Calculations on rock-salt magnesium oxide with DFT (PBEsol) yield a ΔEf of -2.79 eV per atom. In the lab, MgO (Fm-3m) shows a formation enthalpy of -601.5 kJ/mol (periclase, 298 K, assessed for consistency with phase equilibria).
With DFT (PBE), we obtain for tetragonal BaC2 [I4/mmm] a calculated minimum direct band gap of 2.312 eV.
With rSCAN, we obtain for Ti2CN [C2/m] (remark: doubtful: it includes the strain energy of another functional's geometry) a relative energy E_rel (reference: Cm ordering) of 3.345 meV atom⁻¹.
With DFT (PBE), we obtain for ilmenite-type MnO3Ti (remark: not the ground state) a volume per atom of 11.0 Å^3/atom. When MnO3Ti (R-3) is measured, the volume is 10.89 Å³/atom (diffraction).
Calculations on CoPt2Ni [Pmmm] with DFT (LDA) yield a magnetic moment per atom of 0.74 Bohr magnetons per atom.
Calculations on ordered Mg0.5Zn0.5O [P3m1] (biaxially strained by +3% in the (0001) plane) with SevenNet-l3i5 (machine-learned potential) yield an elastic strain energy of 12.11 meV atom⁻¹ and an average of the two in-plane principal stresses (tension taken as positive) of 4.888 GPa.
With RPBE, we obtain for alpha-quartz SiO2 [P3221] a ΔEf of -2.65 eV per atom. Experimentally, it has a formation enthalpy of -910.94 kJ/mol (alpha quartz).
With MACE-MPA-0 (machine-learned potential), we obtain for HfN4NbTi2 [Pmm2] (3 GPa) a volume per atom of 10.4 Å^3/atom.
Calculations on O5SnW [Pmn2_1] (+1.6% [001] uniaxial strain) with PET-OMAD-S (machine-learned potential) yield a volume per atom of 14.1 Å^3/atom.
With RPBE, we obtain for hexagonal BaSe3V (ferromagnetically ordered) a DOS within ~0.2 eV of EF of 0.729 states/eV per atom, a near-EF spin polarization of 69.34 % and a maximum spin magnetic moment on a single atom of 1.170 μ_B.
Calculations on Ag5CuSn2 [Pmm2] with PET-MAD-S 1.6 (machine-learned potential) yield a volume per atom of 18.1 Å^3/atom.
With DFT (PBE), we obtain for rock-salt gadolinium nitride (biaxially strained by +1% in the (110) plane) a maximum spin magnetic moment on a single atom of 6.805 μ_B, an elastic strain energy of 2.835 meV atom⁻¹ and an average of the two in-plane principal stresses (tension taken as positive) of 3.151 GPa. Measurements on GdN (Fm-3m) find an ordered moment of 7 μB (film, 79.4 nm, for Gd, SQUID saturation magnetisation).
Calculations on CuLi2NaS2 [P-6m2] with DFT (PBE) yield a calculated energy band gap of 0.49 eV.
With DFT (PBEsol), we obtain for SrLaPd4As4 [C2/m] a volume per atom of 19.2 Å^3/atom.
Calculations on rock-salt cesium hydride [Fm-3m] with DFT (PBEsol) yield a volume per atom of 30.5 Å^3/atom. When it is measured, the volume is 32.40 Å³/atom (diffraction).
With DFT (r2SCAN), we obtain for ordered IrGe0.4Si0.6 [P4/mmm] (remark: doubtful) a DOS within ~0.2 eV of EF of 0.421 states/eV per atom.
With DFT (PBEsol), we obtain for ordered Ga0.75Al0.25N [P3m1] (biaxially strained by +1% in the (10-10) plane) a mh* (harmonic average over directions) of 0.505 m_0, an elastic strain energy of 2.685 meV atom⁻¹ and an average of the two in-plane principal stresses (tension taken as positive) of 3.815 GPa.
With DFT (PBEsol), we obtain for CuGaInO4 [R3m] a magnetic moment per atom of 0.14 Bohr magnetons per atom.
Calculations on HfTiMo2Si8 [Pm] with DFT (r2SCAN) yield a volume per atom of 14.7 Å^3/atom.
Calculations on C3NbTaV [P-3m1] (P-3m1-type order, 0% pairs of dissimilar atoms) with WC yield a DOS within ~0.4 eV of EF of 0.443 states/eV per atom.
Calculations on cubic Heusler Mn3Ge [Fm-3m] with DFT (r2SCAN) (remark: doubtful) yield a volume per atom of 12.9 Å^3/atom.
With revPBE, we obtain for ordered In0.5Al0.5Sb [P-4m2] ((110) plane strained biaxially by +2%, remaining dimensions unchanged) a calculated energy band gap of 0.27 eV.
Calculations on PtCo3Sn2Si2 [Pm] with DFT (PBEsol) yield a volume per atom of 14.8 Å^3/atom.
With DFT (r2SCAN), we obtain for Ni2SrTiZn [Amm2] (biaxially strained by -2% in the (001) plane) a calculated energy band gap of 0.00 eV.
With DFT (LDA), we obtain for LiZn [Pm-3m] a calculated energy band gap of 0.00 eV.
Calculations on AlF6LiMg [P-31c] with SevenNet-0 (machine-learned potential) yield a volume per atom of 10.3 Å^3/atom.
With PET-MAD-S 1.6 (machine-learned potential), we obtain for InBP2 [P-4m2] a G_VRH of 55.23 GPa, a Young's modulus (Voigt–Reuss–Hill average) of 141.0 GPa, an elastic constant C11 of 175.9 GPa, an elastic constant C12 of 51.01 GPa, an elastic constant C13 of 74.94 GPa and an elastic constant C33 of 200.1 GPa.
With PET-OMat-S (machine-learned potential), we obtain for an atomically thin sheet of GeSe (germanium selenide) (+3% in-plane biaxial strain) a frequency of the lowest Γ-point optical mode (negative values denote imaginary frequencies) of 69.51 cm^-1.
With MACE-MPA-0 (machine-learned potential), we obtain for AlB2-type scandium diboride [P6/mmm] (6 GPa) a volume per atom of 9.7 Å^3/atom. Measurements on ScB2 (P6/mmm) at ambient pressure find a volume of 10.08 Å³/atom (diffraction).
With PBE0@PBE, we obtain for GeSi3O8 [C2] a calculated energy band gap of 7.71 eV.
With DFT (PBE), we obtain for CoPdSi2 [P21] (+2% biaxial strain in the (001) plane) a DOS within ~0.2 eV of EF of 0.425 states/eV per atom.
Calculations on vacancy-ordered double perovskite Cs2SnBr6 [Fm-3m] with PET-OMat-S+D3(BJ) (machine-learned potential) yield a bulk modulus K of 11 GPa. As measured, Cs2SnBr6 (Fm-3m) has a bulk modulus of 11 GPa (powder, synchrotron X-ray diffraction to 20 GPa).